DFT results

According to PBEsol, alpha-Si3N4 has a theoretical band gap of 4.51 eV. Experimentally, Si3N4 (P31c) has an optical gap of 5.6 eV (powder, diffuse reflectance edge).

According to HSE06, intermetallic ScNiBi (space group F-43m) (keeping the ScNiSb lattice) has a magnetization M of 0.00 μB/atom.

At the MACE-MPA-0 (machine-learned potential) level, zinc gallium oxide (Zn4Ga2O7) (space group P63/mmc) shows an E_form of -1.71 eV atom⁻¹.

According to PBEsol, Ag2PdBr4 (space group P4/mmm) has a ρ of 6.133 g/cm3, an average nearest-neighbour interatomic distance of 2.593 Å, a lattice parameter a of 6.947 Å, a unit-cell parameter c of 3.600 Å and an average distance from the Ag site to its 8 nearest neighbors of 3.046 Å.

According to PBEsol, hafnium aluminum nitride (Hf4AlN3) (space group P63/mmc) has a density of states N(E) averaged over approximately E_F ± 0.4 eV of 0.221 states/eV per atom.

At the PBE0@PBE level, SnSiO4 (space group P21/c) shows a theoretical smallest direct gap of 4.718 eV.

According to SevenNet-l3i5 (machine-learned potential), hafnium zirconium titanium nitride (HfZr6TiN8) (space group P2/m) has a minimum optical phonon frequency ω_min at the Γ point (imaginary modes negative) of 98.08 1/cm.

At the PBE+U level, rubidium manganese fluoride (RbMnF4) (space group P21/c) shows a magnetization M of 0.67 μB/atom.

According to PBE, magnesium iridium phosphide (MgIrP2) (space group R3m) has a density of states N(E) averaged over approximately E_F ± 0.2 eV of 0.494 states/eV per atom and an average Fermi velocity of 5.047 10⁵ m/s.

According to SCAN, rock-salt InN has a Poisson's ratio ν_H in the Hill approximation of 0.261, an isotropic aggregate V_P of 6.368 km s⁻¹, a polycrystalline shear wave velocity of 3.623 km s⁻¹ and an elastic-constant Debye temperature T_D of 516.4 K. Experimentally, InN (P63mc) has a Debye temperature of 660 K (calorimetric, fit over narrow temperature range, heat capacity Debye fit).

At the PBE level, La2Ru2I (space group P63/mmc) shows a density of states N(E) averaged over approximately E_F ± 0.2 eV of 1.031 states/eV per atom.

At the PET-OMat-S (machine-learned potential) level, Cd3BiSbAs2 (space group P-6m2) shows a minimum optical phonon frequency ω_min at the Γ point (imaginary modes negative) of -52.93 1/cm.